Within r²SCAN, Mo2N3Sc (No. 12) is found to have a volume per atom of 10.9 Å3/atom.
Al2Pt3Se6 (No. 58) (NM calculation) was studied in r2SCAN+rVV10, where its volume per atom equals 22.1 Å3/atom.
AsBePSi (No. 9) was studied in r²SCAN, where its volume per atom equals 17.8 Å3/atom.
Within r²SCAN, Mg2IrO4 (C2221) is found to have a volume per atom of 10.9 Å3/atom.
hexagonal FeLuO3 (No. 185) was studied in r2SCAN+U, where its volume per atom equals 12.0 Å3/atom. In the lab, FeLuO3 (Pnma) shows a volume of 10.94 Å³/atom (diffraction).
Within r²SCAN, Nb2O5Ru2 (No. 11) is found to have a volume per atom of 14.0 Å3/atom.
Within r²SCAN, HfMnSn2 (No. 58) is found to have a volume per atom of 20.4 Å3/atom.
ordered Ta0.25Nb0.75C (No. 65) was studied in r²SCAN, where its volume per atom equals 11.2 Å3/atom.
thulium sesquisulfide (No. 12) was studied in r²SCAN, where its volume per atom equals 24.4 Å3/atom. As measured, Tm2S3 (R-3c) has a volume of 24.11 Å³/atom (diffraction).
Bi4Li2Se7 (No. 166) was studied in r2SCAN+rVV10, where its volume per atom equals 26.4 Å3/atom.
NbPtGe (Pnma) was studied in r²SCAN, where its volume per atom equals 16.0 Å3/atom.
Within r²SCAN, Al2HfNd (No. 166) is found to have a volume per atom of 22.2 Å3/atom.
Within r²SCAN, IrLi2Se5Te (No. 14) is found to have a volume per atom of 21.5 Å3/atom.
Within r2SCAN+rVV10, Be3P4Sb (No. 11) is found to have a volume per atom of 17.4 Å3/atom.
MnNb2S6Ta (No. 182) was studied in r2SCAN+rVV10, where its volume per atom equals 18.1 Å3/atom.
BaO6TiY2 (No. 36) was studied in r²SCAN, where its volume per atom equals 15.6 Å3/atom.
Within r²SCAN, RbNbO3 (Fd-3m) is found to have a volume per atom of 15.3 Å3/atom. Experimentally, RbNbO3 (P-1) has a volume of 17.27 Å³/atom (diffraction).
beryllium sulphide (No. 186) was studied in r²SCAN, where its volume per atom equals 14.4 Å3/atom.
BaCuFeO3 (I4/mmm) was studied in r2SCAN+U, where its volume per atom equals 14.2 Å3/atom.
Within r2SCAN+U, CoF7NiSc (No. 14) is found to have a volume per atom of 12.2 Å3/atom.
Sr3ScInSb4 (Cm) was studied in r²SCAN, where its volume per atom equals 34.9 Å3/atom.
Within r²SCAN, Al2MgO6Ti (No. 33) is found to have a volume per atom of 9.7 Å3/atom.
zincblende zinc(II) oxide was studied in r²SCAN, where its volume per atom equals 11.8 Å3/atom. Experimentally, ZnO (P63mc) has a volume of 11.90 Å³/atom (293 K, diffraction).
tetragonal LiO2Y was studied in r²SCAN, where its volume per atom equals 12.8 Å3/atom. In experiments on LiO2Y (P21/c), the volume is 12.87 Å³/atom (diffraction).
Within r2SCAN+U, Li2FeVO4 (I-4m2) is found to have a volume per atom of 8.8 Å3/atom.
Within r²SCAN, C3CaPd5 (No. 14) is found to have a volume per atom of 14.2 Å3/atom.
AlCdF7Sr (No. 62) was studied in r2SCAN+rVV10, where its volume per atom equals 13.2 Å3/atom.
Mg3IrO5 (C2/m) was studied in r²SCAN, where its volume per atom equals 10.4 Å3/atom.
Within r2SCAN+rVV10, Be3P4Sb2 (No. 4) is found to have a volume per atom of 19.2 Å3/atom.
Within r²SCAN, Bi6NaZn (No. 166) is found to have a volume per atom of 33.7 Å3/atom.
Within r²SCAN, LuScVFe3 (P63mc) is found to have a volume per atom of 15.9 Å3/atom.
Mo2O7Si2 (No. 14) was studied in r2SCAN+U, where its volume per atom equals 11.7 Å3/atom.